| compound | symmetry | observed | method | result |
|---|---|---|---|---|
| Te | No. 166 | Te (trigonal chain structure, P3121): bulk modulus 19.4 GPa (high-pressure x-ray diffraction) | r2SCAN+rVV10 | compression modulus 25 GPa |
| Cu6Zn5Ge | No. 10 | - | r2SCAN | C_abs/V of a small sphere in water (400–700 nm) 17 μm²/μm³; C_abs/V of a small sphere in water (700–1350 nm) 2.6 μm²/μm³ |
| Ho2RhIn8 | No. 123 | - | r2SCAN | ε_2^inter(3 eV) 12; ε_2^inter(5 eV) 6.8 |
| Ba2Pd6AgSb | No. 12 | - | r2SCAN | real dielectric function ε_1(633 nm) 1.4; imaginary dielectric function ε_2(633 nm) 19 |
| TlIn3Br8 | No. 12 | - | r2SCAN+rVV10 | distance between the nearest indium and bromine atoms 2.52 Å; distance between the nearest thallium and bromine atoms 3.35 Å |
| Tb11Ni4In9 | No. 65 | - | r2SCAN | number of 5p electrons per indium atom in filled states 2.3; indium 5p band centre (filled states only, Fermi level at zero) -2.20 eV |
| Zr2CrPt | No. 123 | - | r2SCAN | 4d-projected local density of states at the Fermi level per eV per zirconium atom 0.56; 3d-projected local density of states at the Fermi level per eV per chromium atom 1.05; 5d-projected local density of states at the Fermi level per eV per platinum atom 0.24 |
| Sn2Te2Se | No. 166 | - | r2SCAN+rVV10 | plasma frequency 3.42 eV; root-mean-square Fermi velocity 5.67 ×10⁵ m/s; figure of merit ρ_0λ 25.3 ×10⁻¹⁶ Ω m²; lowest plasma frequency ω_p 3.12 eV; maximum Drude plasma frequency 3.57 eV; ρλ product along the best axis 24.4 ×10⁻¹⁶ Ω m² |
| Tb2Al | No. 62 | - | r2SCAN | elastic stiffness constant C11 92.5 GPa; elastic stiffness constant C12 29.1 GPa; elastic stiffness constant C13 33.9 GPa; elastic stiffness constant C22 99.7 GPa; elastic stiffness constant C23 52.2 GPa; elastic stiffness constant C33 87.1 GPa |
| Ca2Pd6Ge | P-3m1 | - | r2SCAN | average interband ε₂ between 800 and 2500 nm 28 |
| CeMn3Cr4O12 | No. 204 | - | r2SCAN+U | width of the fully spin-polarized energy window below the VBM 0.95 eV; energy separation between the spin-up and spin-down conduction band minima 0.94 eV |
| Mg2Ta2FeCoIr2 | No. 115 | - | r2SCAN | average interband ε₂ between 800 and 2500 nm 27 |